Computed values

According to GGA-PBEsol, Li2PtF6 (Fm-3m) has a volume per atom of 12.8 Å³ per atom. Experimentally, Li2PtF6 (P21/c) has a volume of 11.02 Å³/atom (diffraction).

According to MACE-MPA-0 (machine-learned potential), AgInSe2 (R3m) has a volume per atom of 29.2 Å³ per atom. Experiment gives AgInSe2 (I-42d) a volume of 27.27 Å³/atom (diffraction).

At the r2SCAN meta-GGA level, Ge5Se7 (C2/m) shows a volume per atom of 24.3 Å³ per atom.

According to PET-OMat-S (machine-learned potential), Ruddlesden-Popper Sr2TiO4 (I4/mmm) (uniaxial [110] strain of +3%) has a volume per atom of 14.2 Å³ per atom. Measurements on unstrained Sr2TiO4 (I4/mmm) find a volume of 13.58 Å³/atom (diffraction).

According to r2SCAN meta-GGA, KNbS3 (Pm-3m) has a volume per atom of 22.9 Å³ per atom.

At the r2SCAN+D3(BJ) level, VWS2Se2 (P-3m1) shows a volume per atom of 19.0 Å³ per atom.

At the PET-MAD-S 1.6 (machine-learned potential) level, Sc3IrRhGa (I4/mmm) shows a volume per atom of 17.3 Å³ per atom.

According to MACE-MPA-0 (machine-learned potential), HfSn3S7Se (R3m) has a volume per atom of 24.5 Å³ per atom.

At the WC level, monoclinic BaBiO3 (C2/m) (uniaxial [001] strain of -1.5%) shows a volume per atom of 16.8 Å³ per atom. In the lab, unstrained BaBiO3 (C2/m) shows a volume of 16.35 Å³/atom (diffraction).

According to GGA-PBEsol, Sr3RuFe2O9 (P-3m1) (biaxial ε∥ = +0.5%, (11-20) plane) has a volume per atom of 11.4 Å³ per atom.

At the r2SCAN meta-GGA level, ScIn2Ga2N5 (Imm2) shows a volume per atom of 13.6 Å³ per atom.

At the Stillinger-Weber (force field) level, Cd4HgSe2Te3 (R3m) (uniaxial [11-20] strain of +3.6%) shows a volume per atom of 31.8 Å³ per atom.